Calculated properties

HSE06 hybrid DFT predicts that alpha-Ta (remark: doubtful: it includes the strain energy of another functional's geometry) has a total energy with respect to the Pm-3n structure of 12.97 meV atom⁻¹.
r2SCAN meta-GGA gives NaCd2InS4 [I-42m, no. 121] a computed direct band gap of 1.970 eV.
GGA-PBEsol gives KAuH3 [I4/mmm] a harmonic mean of the directional hole effective masses of 0.185 m_e, a GH of 15.27 GPa, a VRH-averaged elastic modulus E of 37.16 GPa, a C11 of 41.25 GPa and a C12 of 9.63 GPa.
DFT-LDA gives GeSSe [P63mc] a bulk modulus B0 of 42 GPa.
r2SCAN meta-GGA predicts that K4CuP2 [R-3m] has a crystallographic density Dx of 2.013 g/cc, an average nearest-neighbor distance of 2.822 angstrom, a cell parameter a of 5.541 angstrom, a unit-cell edge length c of 26.23 angstrom and an average nearest-neighbor distance at the 2-coordinate Cu site of 2.149 angstrom.
GGA-PBEsol gives Lu2S3 [Pnma, no. 62] (+2% strain along [001], no Poisson relaxation) an electron effective mass of 0.41 m_e.
PET-OMat-S (machine-learned potential) predicts that VCoGe [P4_2/mmc, no. 131] has a volume of 14.2 A^3/atom.
GGA-PBEsol gives Ni2SSe2 [R-3m, no. 166] (under 1.5 GPa pressure) a computed band-gap energy of 0.00 eV.
rVV10 predicts that LuFe2CoC [P4/mmm, no. 123] (keeping the ScFe2CoC lattice) (remark: doubtful: the result may owe much to the strain of another method's geometry) has a net magnetic moment μ of 0.30 μB per atom.
GGA-PBEsol predicts that Ba3Ga4Sn2 [C2/m] has an enthalpy of formation of -0.57 eV per atom.
HSE06 hybrid DFT gives In2ScB2N5 [R3m, no. 160] (keeping the In2GaB2N5 lattice) a computed band-gap energy of 2.23 eV.
rev-vdW-DF2 predicts that orpiment (As2S3) ((010) plane strained biaxially by +2%) has a volume of 23.4 A^3/atom. In experiments on unstrained As2S3 (P21/c), the volume is 23.38 Å³/atom (diffraction).
BLYP gives Pb3SnSe2Te2 [P4/mmm, no. 123] a volume of 35.2 A^3/atom.
DFT-LDA predicts that Hf3PtSe8 [P-3m1, no. 164] ((0001) plane strained biaxially by -3%) has a density of states N(E) averaged over approximately EF ± 0.4 eV of 0.153 states/eV per atom.
r2SCAN meta-GGA predicts that LaPbBi2 [P4/mmm, no. 123] has a crystallographic density Dx of 10.16 g/cc, an average nearest-neighbor distance of 3.487 angstrom, a cell parameter a of 5.157 angstrom, a unit-cell edge length c of 4.694 angstrom and an average nearest-neighbor distance at the 12-coordinate Pb site of 3.540 angstrom.
r2SCAN meta-GGA predicts that CoNi5Al [I4mm, no. 107] has a net magnetic moment μ of 0.64 μB per atom.
M06-SX predicts that hcp In (remark: doubtful: it includes the strain energy of another functional's geometry) has a total energy with respect to the I4/mmm structure of -4.90 meV atom⁻¹.
HSE06 hybrid DFT predicts that KGaGeO4 [I-4, no. 82] has a computed direct band gap of 3.901 eV.
TM gives MgZrTe2 [P63/mmc] (at 0.5 GPa) (remark: doubtful: the gap is so narrow that the bands may be inverted) an electron effective mass of 0.60 m_e.
r2SCAN meta-GGA gives AgCu2HfSe4 [I-42m, no. 121] a volume of 23.9 A^3/atom.
PET-OMat-S (machine-learned potential) gives ordered LiAl0.5Ga0.5Te2 [Pc, no. 7] a lowest optical phonon frequency at Γ (imaginary shown as negative) of 38.55 cm^-1.
PET-OMat-S (machine-learned potential) predicts that Pd9Pb2Ge [P-3m1] (remark: without LO-TO splitting) has a highest-frequency Γ mode without LO–TO splitting of 187 cm^-1.
MACE-MPA-0+D3(BJ) (machine-learned potential) predicts that Hg3Zn3Se4Te2 [P3m1, no. 156] (ε_[0001] = -1.5%, uniaxial) has a volume of 27.8 A^3/atom.
GGA-PBEsol gives CuV3O8 [C2/m, no. 12] (ε_biax = +1% in the (010) plane, all other strains zero) (remark: doubtful) a strain energy of 0.755 meV atom⁻¹ and a half-trace of the in-plane stress tensor (compression negative) of 0.975 GPa.
SevenNet-0 (machine-learned potential) predicts that VPt3 [Pmmn, no. 59] has an enthalpy of formation of -0.51 eV per atom. Measurements on VPt3 (I4/mmm) find a formation enthalpy of -110 kJ/mol (direct synthesis calorimetry at 1473 K).
GGA-PBEsol gives ordered CrSb0.25P1.75 [P1, no. 1] a volume of 13.2 A^3/atom.
rVV10 predicts that C30H20OS [P-1, no. 2] has a cell parameter a of 8.561 angstrom, a b-axis lattice constant of 11.34 angstrom, a unit-cell edge length c of 11.37 angstrom, a crystallographic density Dx of 1.364 g/cc and an average nearest-neighbor distance of 1.166 angstrom.
GGA-PBEsol predicts that NiAg4Al5 [P3m1] (-2% biaxial strain in the (0001) plane) has a density of states N(E) averaged over approximately EF ± 0.2 eV of 0.362 states/eV per atom, a strain energy of 6.449 meV atom⁻¹ and a half-trace of the in-plane stress tensor (compression negative) of -3.310 GPa.
MACE-MPA-0 (machine-learned potential) gives CuPtAl12 [R-3, no. 148] (remark: without LO-TO splitting) a highest-frequency Γ mode without LO–TO splitting of 300 cm^-1.
GGA-PBEsol gives SnAu2SbBi2 [Cm, no. 8] (under 2 GPa pressure) a longest Sn–neighbour distance in the first coordination sphere of 3.482 angstrom and a volumetric change of -2.684 %.
SevenNet-0 (machine-learned potential) gives Gd3Pt2In3 [P-62m, no. 189] a bulk modulus B0 of 76 GPa.
HSE06 hybrid DFT predicts that FeSeO [P2_1/c, no. 14] (under 20 GPa pressure) has a longest O–neighbour distance in the first coordination sphere of 2.037 angstrom and a volumetric change of -9.912 %.